Computed values

Task: estimate the PBEsol result for TiCaO3 (space group P4mm) (remark: doubtful: it relaxed to a cell whose proportions differ from the given one's by over 8%).
Answer: atomic volume 11.7 Å³/atom
In the lab, TiCaO3 (Pnma) shows a volume of 11.18 Å³/atom (diffraction).

Q: What does SevenNet-l3i5 (machine-learned potential) give for Sn3Pb2BaO9 (space group P4/mmm) (+4.5% strain applied along the [110] axis)?
A: The atomic volume is 14.6 Å³/atom.

Task: estimate the rigid-ion Morse (force field) result for coesite (SiO2).
Answer: atomic volume 11.5 Å³/atom
Experimentally, it has a volume of 11.38 Å³/atom (diffraction).

Task: estimate the LDA result for Ge4S2SeTe (space group Pm) (-1% biaxial strain parallel to (001)).
Answer: atomic volume 21.0 Å³/atom

Q: What does rev-vdW-DF2 give for ZrNbC2 (space group P4/mmm)?
A: The atomic volume is 12.1 Å³/atom.

Task: estimate the PBEsol result for Pb2GaVO6 (space group P4/mmm) (at 8 GPa).
Answer: atomic volume 11.4 Å³/atom

Task: estimate the PBE result for GaInPSb (space group Pmm2).
Answer: atomic volume 28.1 Å³/atom

Task: estimate the PBE result for Ruddlesden-Popper ZrSr2O4 (4 GPa).
Answer: atomic volume 15.3 Å³/atom

Q: What does PBE give for Li2HgGeO4 (space group C2221) (-1.5% uniaxial strain along [010])?
A: The atomic volume is 13.2 Å³/atom.

Q: What does PBE+D3(BJ) give for Mo2W2SSe7 (space group Pm) (+1.5% biaxial strain parallel to (001))?
A: The atomic volume is 19.9 Å³/atom.

Task: estimate the PET-OMAD-S (machine-learned potential) result for Pb5S2Se2Te (space group I4mm) (ordered, space group I4mm, 40% unlike pairs).
Answer: atomic volume 28.7 Å³/atom

Task: estimate the PBEsol result for Y4As2O3 (space group P-6m2).
Answer: atomic volume 18.5 Å³/atom